Experimentally, unstrained BiSBr (SbSI type, Pnma) has a band gap of 1.88 eV.
Task: estimate the PBE0@PBE result for demicheleite-(Br) (bismuth sulfobromide) (space group Pnma) (uniaxial [010] strain of +1.5%).
Answer: calculated band gap E_g 3.14 eV

Q: What does GLLB-SC give for Al2AsSb (space group Pmn21) (uniaxial [010] strain of -3%)?
A: The calculated band gap E_g is 1.59 eV.

Task: estimate the HSE06@PBE result for CdSbAlS4 (space group I-4).
Answer: calculated band gap E_g 1.42 eV

Task: estimate the HSE06@PBE result for CO4Sn (space group Cc) (biaxial ε_∥ = -2%, (001) plane).
Answer: calculated band gap E_g 4.18 eV

Task: estimate the HSE06@PBE result for O2SnZn (space group P4mm).
Answer: calculated band gap E_g 2.21 eV

Measurements on WMoS2Se2 (alloy, P63/mmc) find an optical gap of 1.74 eV (nanostructure, UV-Vis absorbance).
Task: estimate the PBE0 result for WMoS2Se2 (space group Pm) (+1.5% uniaxial strain along [100]).
Answer: calculated band gap E_g 1.98 eV

In the lab, PbS2Sn (Pnma) shows an optical gap of 1.05 eV.
Task: estimate the HSE06 hybrid DFT result for PbS2Sn (space group Pmn21).
Answer: calculated band gap E_g 1.52 eV

Q: What does HSE06@PBE give for AlAs2Ga (space group P3m1)?
A: The calculated band gap E_g is 1.46 eV.

Q: What does GW (G₀W₀@PBE) give for BeSe2Zn (space group P3m1)?
A: The calculated band gap E_g is 3.31 eV.

Task: estimate the DFT (PBE) result for Li2MgMn3O8 (space group R-3m).
Answer: calculated band gap E_g 0.96 eV

Task: estimate the DFT (PBEsol) result for Ge2Si6TaTi2V (space group C2) (uniaxial [010] strain of -3%).
Answer: calculated band gap E_g 0.00 eV

Task: estimate the PW91 result for potassium hexachlorostannate (K2SnCl6) (space group Fm-3m) (uniaxial [110] strain of +2.4%).
Answer: calculated band gap E_g 2.44 eV

Task: estimate the DFT-LDA result for titanium carbide (TiC) (space group P3m1) (remark: doubtful: the gap is so narrow that the bands may be crossed or inverted).
Answer: calculated band gap E_g 0.05 eV

Q: What does r2SCAN meta-GGA give for Mo3Si8W (space group Immm) (biaxial ε_∥ = +0.5%, (010) plane)?
A: The calculated band gap E_g is 0.00 eV.

Task: estimate the GW (G₀W₀@PBE) result for O4SiSn (space group Cmmm) (biaxial ε_∥ = -0.8%, (100) plane).
Answer: calculated band gap E_g 3.86 eV

Q: What does HSE06@PBE give for HfO6Pb2Sn (space group R3m) (uniaxial [11-20] strain of -1.5%) (remark: doubtful: the step to a band edge, which was taken from another method's bands, may not hold here)?
A: The calculated band gap E_g is 4.46 eV.

Task: estimate the HSE06 hybrid DFT result for CoLa2O6Sn (space group Fm-3m) (at 5 GPa).
Answer: calculated band gap E_g 0.00 eV

Q: What does DFT-LDA give for scandium tantalate (ScTaO4) (space group Cmmm) (in the unit cell of VTaO4)?
A: The calculated band gap E_g is 2.56 eV.

Q: What does HSE06@PBE give for MgO6Sn5 (space group Pm) (at 7.5 GPa)?
A: The calculated band gap E_g is 0.80 eV.

Q: What does DFT (PBEsol) give for N4Nb2TaV (space group P-6m2) (P-6m2-type order, 9% pairs of dissimilar atoms)?
A: The calculated band gap E_g is 0.00 eV.

Task: estimate the DFT (PBE) result for TaTe8V (space group P422) (biaxial ε_∥ = +3.6%, (110) plane).
Answer: calculated band gap E_g 0.00 eV

Task: estimate the HSE06@PBE result for Cd3Se2Te (space group P3m1).
Answer: calculated band gap E_g 0.84 eV

Task: estimate the WC result for GeNiPt3Si3 (space group Pm) (at 8 GPa).
Answer: calculated band gap E_g 0.00 eV

Q: What does HSE06 hybrid DFT give for LiO3W (space group R-3c)?
A: The calculated band gap E_g is 0.00 eV.

Task: estimate the HSE03 result for Pb3Ti2O7 (space group I4/mmm) (on the lattice of Pb3Zr2O7).
Answer: calculated band gap E_g 2.90 eV

Task: estimate the WC result for HfMo2W2Zr (space group Imm2) (at 9 GPa).
Answer: calculated band gap E_g 0.00 eV

Task: estimate the DFT (PBEsol) result for BiCePd (space group F-43m).
Answer: calculated band gap E_g 0.00 eV

Task: estimate the PBE+D3 result for Ga2In2Se3Te (space group P3m1).
Answer: calculated band gap E_g 0.16 eV

Task: estimate the r2SCAN meta-GGA result for AlBBiPd6 (space group P-6) (uniaxially strained by -3.6% along [0001], zero transverse strain).
Answer: calculated band gap E_g 0.00 eV

Task: estimate the DFT (PBEsol) result for Fe5Co2MnNi2 (space group P4/mmm) (at 6 GPa).
Answer: calculated band gap E_g 0.00 eV

Q: What does HSE06 hybrid DFT give for lead titanate (PbTiO3) (space group Amm2)?
A: The calculated band gap E_g is 3.35 eV.

Task: estimate the r2SCAN+D3(BJ) result for a two-dimensional (2D) nanosheet of Mg2OSe6Sn.
Answer: calculated band gap E_g 1.75 eV